First-principles data

Crystal	Symmetry	System	Theory	Remark	Result	lab value
InGaN2	P3m1	-1.5% uniaxial strain along [11-20]	HSE06@PBE	-	calculated energy gap 1.31 eV	In0.5Ga0.5N (alloy, wurtzite, P63mc): band gap = 1.75 eV (film, 295 K, optical absorption)
silicon(IV) oxide	C2/c, no. 15	-0.8% [001] uniaxial strain	non-SCC DFTB (tight binding)	-	mean atomic volume 13.8 Å^3/atom	unstrained SiO2 (C2/c): volume = 17.22 Å³/atom (diffraction)
Ni9Sn2Sb	I4/mmm	-	SevenNet-l3i5 (machine-learned potential)	-	mean atomic volume 13.0 Å^3/atom	-
elemental tantalum	Im-3m, no. 229	-	r2SCAN meta-GGA	-	length of lattice vector a 3.311 angstrom; D_calc 16.56 g/cm3; mean nearest-neighbour (NN) spacing 2.867 angstrom	a = 3.296 Å (single crystal, native mineral grains, possibly impure), density = 16.6 g/cm³ (cubic)
indium silver oxide InAg3O2	Cmce, no. 64	-0.5% isotropic strain within the (100) plane	DFT (PBEsol)	-	density of states within about 0.4 eV of the Fermi energy 0.118 states/eV per atom	-
ruthenium monosilicide	P63/mmc, no. 194	-	AM05	-	formation energy per atom -0.44 eV per atom	RuSi (phase not stated): formation enthalpy = -67 kJ/mol (298 K)
terbium manganese iridium arsenide TbMnIrAs2	P4/nmm, no. 129	-	DFT (PBE)	-	length of lattice vector a 4.235 angstrom; c-axis lattice parameter 10.24 angstrom	-
rhombohedral double perovskite Ba2BiTaO6	-	-1% [1-100] uniaxial strain	DFT (PBE)	doubtful: the cells may differ in a second way, such as a distortion that only some of them made, so their differences needn't come from the stated change	c-axis lattice parameter 14.93 angstrom; D_calc 7.836 g/cm3; mean nearest-neighbour (NN) spacing 2.185 angstrom; shortest center-to-vertex distance in the Bi coordination polyhedron 2.366 angstrom; first-shell Bi bond distance (max.) 2.373 angstrom; mean ε_trans 0.472 %	-